cubic PbHfO3 in Pm-3m
functional: LDA
computed bandgap: 2.41 eV
measured: PbHfO3 (perovskite, Pbam): band gap = 3.4 eV (optical measurement)

monoclinic PbGe3Si2N8 in Pm, #6, -2.4% [010] uniaxial strain
functional: PBE0@PBE
computed bandgap: 2.96 eV

hexagonal WS2 in P63/mmc, #194, biaxially strained by +1.5% in the (0001) plane
functional: GFN1-xTB (tight binding)
computed bandgap: 1.52 eV
measured: unstrained WS2 (2H, P63/mmc): band gap = 1.35 eV (single crystal, 300 K, indirect, optical absorption)

PbCdSSe in P3m1
functional: HSEsol
computed bandgap: 1.53 eV